PBE gives Ba4O10Ti3 (space group Cmce, no. 64) (pressurized to 3 GPa) a calculated energy band gap of 1.8 eV. In the lab, unstrained IrO3Sr (Pnma) shows a band gap of 0 eV (a metal, no gap). PBE+U gives IrO3Sr (space group Pm-3m, no. 221) (constrained to the SrCoO3 lattice) a calculated energy band gap of 0.0 eV. Experiment gives unstrained EuSe (rock salt, Fm-3m) a saturation moment per atom of 3.5 μB (0 K, saturation magnetisation). r2SCAN predicts that EuSe (space group Fm-3m) (on the lattice of EuS) has a magnetization M of 3.5 μ_B/atom. PBEsol predicts that O9Pb3Ti2Zr (space group Pmm2, no. 25) (-1% (001) biaxial strain) has a maximum distance from Ti to its first-shell neighbors of 2.001 Å and an out-of-plane strain normal to (001) of 2.252 %.